Simulation summary

Sn2ZrS6, sheet by HSEsol → ionization energy 7.3 eV
cubic pyrochlore Ca2Ta2O7, (001) plane strained biaxially by -2% by PET-OMAD-S (machine-learned potential) → strain energy 9.552 meV per atom, average in-plane stress (σ_xx + σ_yy)/2 (tensile > 0) -6.120 GPa
C8H8I4 (P21/c), +3% uniaxial strain along [010] by DSH → calculated band gap 4.6 eV
CoPd5 (P-6m2, #187), (0001) plane strained biaxially by +1.6% by PBEsol → relative change in the (0001) interplanar spacing -1.369 %
ZnN2 (C2/m, #12) by PBEsol → volume per atom 13 A^3/atom
beta-SnS (Cmcm), +1.6% uniaxial strain along [010] by rev-vdW-DF2 → volume per atom 24 A^3/atom [measured: unstrained SnS (Pnma): volume 24.54 Å³/atom (diffraction)]
Co2NiGa (P4/mmm), spins up-down-up-down by TM → DOS near E_F (about ±0.4 eV) 1.262 states/eV per atom, maximum spin magnetic moment on a single atom 1.219 Bohr magnetons, energy relative to the state initialized with parallel spins 126.4 meV per Co atom
N (P63/mmc, #194), at 1 GPa by rev-vdW-DF2 → average electron effective mass 1.52 m_0
Ga2Al4P3Sb3 (P-4m2), -3.6% biaxial strain in the (001) plane by TASK → average electron effective mass 0.27 m_0
MnO (R-3m, #166), (0001) plane strained biaxially by -3.6% by MACE-MPA-0 (machine-learned potential) (remark: doubtful) → strain energy 30.64 meV per atom, average in-plane stress (σ_xx + σ_yy)/2 (tensile > 0) -12.01 GPa
ZnGeO3 (Amm2, #38) by PBEsol → volume per atom 14 A^3/atom
Mn3AuN (P-4m2, #115) by PBEsol → volume per atom 12 A^3/atom
K2CuAuC4 (P4/mmm, #123) by PBEsol → calculated E_g (direct) 1.825 eV
Na2AuGaF6 (C2/m), +0.5% biaxial strain in the (100) plane by r2SCAN → average electron effective mass 0.87 m_0
AlGa3Te3Se (Cm, #8), (001) plane strained biaxially by +1% by r²SCAN+D3(BJ) → strain energy 1.747 meV per atom, average in-plane stress (σ_xx + σ_yy)/2 (tensile > 0) 1.010 GPa
Mn3Pt4Ni4 (Immm, #71), (001) plane strained biaxially by -1.5% by PBEsol (remark: not the ground state; doubtful: the cells may be in different spin or electronic states, so their differences needn't come from the stated change) → net magnetic moment μ 0.8 Bohr magnetons per atom